DFT results

Task: estimate the hybrid DFT (HSE06) result for AgCuBeI4 (I-4).
Answer: calculated least direct gap 3.53 eV

Task: estimate the hybrid DFT (HSE06) result for K3SbSe4 (R3c).
Answer: calculated least direct gap 2.40 eV

Q: What does hybrid DFT (HSE06) give for Li3O(OH) (Ima2)?
A: The calculated least direct gap is 5.60 eV.

Task: estimate the hybrid DFT (HSE06) result for PbAuBr3 (P2_1/c).
Answer: calculated least direct gap 3.47 eV

Task: estimate the DFT (r2SCAN) result for cubic CsLiMoO4.
Answer: calculated least direct gap 5.06 eV
In the lab, it shows an optical gap of 4.2 eV (single crystal, optical absorption edge).

Task: estimate the hybrid DFT (HSE06) result for PbFCl-type SrBrF.
Answer: calculated least direct gap 6.42 eV

Task: estimate the HSE06+D3 result for YBi2O4I (P4/mmm).
Answer: calculated least direct gap 3.00 eV, density 8.28 g/cm³ and energy above competing phases -79 meV/atom

Task: estimate the hybrid DFT (HSE06) result for orthorhombic perovskite BaZrS3.
Answer: calculated least direct gap 1.80 eV
As measured, it has a band gap of 1.73 eV (perovskite, direct, UV-Vis and photoluminescence).

Q: What does hybrid DFT (HSE06) give for Cd3S2F2 (P42/nmc)?
A: The calculated least direct gap is 2.20 eV.

Q: What does r2SCAN+rVV10 give for Ce2N2Te (I4/mmm)?
A: The calculated least direct gap is 0.82 eV.

Task: estimate the r2SCAN+rVV10 result for Ca(OH)I (Pnma).
Answer: calculated least direct gap 4.16 eV

Q: What does hybrid DFT (HSE06) give for InSbO4 (P2/c)?
A: The calculated least direct gap is 3.02 eV.

Task: estimate the hybrid DFT (HSE06) result for Na3VO4 (Pmn2_1).
Answer: calculated least direct gap 5.82 eV

Task: estimate the hybrid DFT (HSE06) result for InSnF3 (R-3).
Answer: calculated least direct gap 3.49 eV

Task: estimate the HSE06+D3 result for Hg2SO4 (P2/c).
Answer: calculated least direct gap 4.22 eV, density 7.02 g/cm³ and energy above competing phases -60 meV/atom

Task: estimate the hybrid DFT (HSE06) result for Ag3RhBr6 (P2_1/c).
Answer: calculated least direct gap 2.11 eV